DFT (r2SCAN) gives Ga5AlN6 in Pmm2 an atomic volume of 11.2 Å^3/atom.
DFT (r2SCAN) predicts that rhombohedral ordered MgIn1.5Ga0.5O4 in R-3m (ε_biax = -1.2% in the (11-20) plane) has a static εr of 9.3.
HISS predicts that trigonal Ge5SnS4Se2 in P-3m1 (remark: doubtful: the gap is so narrow that the bands may be inverted) has an average electron effective mass of 0.11 mₑ.
mTASK gives monoclinic Cs2Te5 in C2/m an average electron effective mass of 0.38 mₑ.
AM05 predicts that cubic Na3AgCl3Br in Pm-3m has an average electron effective mass of 0.34 mₑ.
HISS+SOC predicts that tetragonal CaMg3Au4 in P4/mmm has an atomic volume of 19.2 Å^3/atom.
mBEEF gives tetragonal CaPtGeSi2 in I4mm an atomic volume of 18.1 Å^3/atom.
DFT-PBEsol predicts that monoclinic K2TlGaSe6 in Cm has a lowest optical phonon frequency at Γ (imaginary shown as negative) of 25.96 cm-1.
DFT-PBEsol gives rhombohedral ordered Mg0.4Cd0.6S0.2Se0.8 in R3m (ε_biax = -0.75% in the (0001) plane) (remark: without LO-TO splitting) a highest optical phonon frequency at Γ of 323 cm-1.
DFT (r2SCAN) gives Ta3WCo2 in Fmm2 (+0.75% biaxial strain in the (001) plane) (remark: without LO-TO splitting) a highest optical phonon frequency at Γ of 344 cm-1.
MACE-MPA-0 (machine-learned potential) gives tetragonal BAl4As5 in I-4 a bulk elastic modulus of 82 GPa.
r²SCAN+D3(BJ)-ATM predicts that orthorhombic ZnGeO3 in Amm2 (uniaxial [010] strain of +2.4%, laterally clamped) (remark: without LO-TO splitting) has a highest optical phonon frequency at Γ of 817 cm-1.
EAM (force field) predicts that cubic TiAl3Co4 in Im-3m has a highest Gamma-point phonon wavenumber of the calculated cell of 339.2 cm-1 and a ΔH_mix relative to TiCo (Pm-3m) and AlCo (Pm-3m) of 9.200 meV/atom.
DFT-PBEsol gives ZnCl2 in I-42d an atomic volume of 25.5 Å^3/atom. Experiment gives ZnCl2 (P21/c) a volume of 25.10 Å³/atom (diffraction).
PET-OMat-S (machine-learned potential) gives triclinic Mg2Zn3CdS2Se4 in P1 (remark: without LO-TO splitting) a highest optical phonon frequency at Γ of 333 cm-1.
r²SCAN+rVV10 gives Zr2TiTe6 in C2/m an atomic volume of 29.8 Å^3/atom.